DFT results

Compound	Symmetry	System	expt.	Functional	Remark	Result
trigonal HfZrPtS$_{6}$	P3m1, No. 156	+0.75% biaxial strain in the (0001) plane	-	r2SCAN+D3(BJ)	-	lattice constant a 3.636 Å; lattice constant c 16.83 Å; density 5.666 g/cm³; mean distance to the nearest neighbour 2.502 Å; shortest distance from Hf to its first shell of neighbours 2.541 Å; longest distance from Hf to its first shell of neighbours 2.542 Å
hexagonal Au$_{5}$In	P$\bar{6}$2m, No. 189	-	-	HSE06	doubtful: it includes the strain energy of another functional's geometry	energy of formation -0.10 eV/atom
tetragonal Cu$_{5}$Sn$_{2}$	P4/mmm, No. 123	-	-	PBEsol	-	calculated band gap 0.00 eV
SrCaZrPbO6	R3	+1.6% uniaxial strain along [1-100]	-	r2SCAN	-	mean transverse strain -0.529 %
cubic TaCu$_{2}$In	Fm$\bar{3}$m, No. 225	+3% biaxial strain in the (110) plane	-	PBEsol	-	density of states within about 0.2 eV of the Fermi level 0.509 states/eV per atom; mean Fermi velocity 3.293 10⁵ m/s; energy relative to the unstrained cell 18.17 meV/atom; mean in-plane stress, positive in tension 6.232 GPa
monoclinic Sn$_{3}$Ge$_{3}$Se$_{2}$S$_{2}$Te$_{2}$	Cm, No. 8	-	-	PET-OMAD-S (machine-learned potential)	-	bulk modulus 40 GPa
tetragonal NbIrCo$_{2}$	P4/mmm, No. 123	+1.6% biaxial strain in the (110) plane, other dimensions held	-	HSE06	-	density of states within about 0.2 eV of the Fermi level 0.322 states/eV per atom; mean Fermi velocity 5.142 10⁵ m/s; energy relative to the unstrained cell 13.44 meV/atom; mean in-plane stress, positive in tension 10.26 GPa
orthorhombic TaPd$_{2}$	Immm, No. 71	-	volume = 15.36 Å³/atom (diffraction)	PBEsol	-	volume 15.3 Å³/atom
rhombohedral TlTaF$_{6}$	R$\bar{3}$m, No. 166	-	-	GW (G₀W₀@r2SCAN)	-	calculated smallest direct gap 9.772 eV
tetragonal Rb$_{2}$MgGeTe$_{4}$	I$\bar{4}$2m, No. 121	+0.8% biaxial strain in the (100) plane	-	r2SCAN	-	calculated band gap 1.18 eV
rhombohedral Ta$_{6}$CSb	R$\bar{3}$, No. 148	-	-	TM	-	energy of formation -0.16 eV/atom
orthorhombic PtCu	Pmmn, No. 59	-	-	PET-OMAD-S (machine-learned potential)	without LO-TO splitting	top optical phonon 212 cm-1
Ti2HfMoC4	P2/m	-	-	r2SCAN	-	energy of formation -0.80 eV/atom
monoclinic Zn$_{5}$S$_{2}$SeTe$_{2}$	Cm, No. 8	+1% biaxial strain in the (001) plane	-	HSE06	-	calculated smallest direct gap 1.960 eV; energy relative to the unstrained cell 1.406 meV/atom; mean in-plane stress, positive in tension 0.932 GPa
monoclinic C$_{4}$BiSbO$_{6}$	Cm, No. 8	-	-	OFR2	doubtful: it includes the strain energy of another functional's geometry	energy of formation -0.82 eV/atom
tetragonal TiTaMg$_{2}$	P4/mmm, No. 123	-	-	PBEsol	-	calculated band gap 0.00 eV
HfAl5	Cmmm	-1% uniaxial strain along [001]	-	vdW-DF-cx	-	volume 16.8 Å³/atom
trigonal PbRu$_{2}$O$_{6}$	P$\bar{3}$1m, No. 162	-	-	SCAN	-	calculated band gap 0.00 eV
rhombohedral Ba$_{2}$MgAl$_{2}$O$_{6}$	R$\bar{3}$m, No. 166	-	-	r2SCAN+D4	-	volume 14.6 Å³/atom
orthorhombic Hf$_{2}$TeSe	Imma, No. 74	-	-	rev-vdW-DF2	-	density of states within about 0.4 eV of the Fermi level 0.633 states/eV per atom
trigonal VZrS$_{3}$Te	P3m1, No. 156	on the lattice of HfZrS3Te	-	BLYP+SOC	-	density of states within about 0.2 eV of the Fermi level 0.528 states/eV per atom; largest spin moment on one atom 1.385 μB; largest orbital moment on one atom, in size 0.025 μB
trigonal PbHgSSe	P3m1, No. 156	-	-	mBJ	doubtful	mean electron mass 0.24 m_e
monoclinic BaSr$_{2}$WO$_{6}$	C2/m, No. 12	-	-	mTASK	-	hole mass (harmonic mean over directions) 3.243 m_e
alpha-plumbous oxide	P4/nmm, No. 129	+3% biaxial strain in the (110) plane	unstrained PbO (P4/nmm): smallest direct gap = 2.84 eV (300 K, optical absorption)	optB88-vdW	-	calculated smallest direct gap 2.099 eV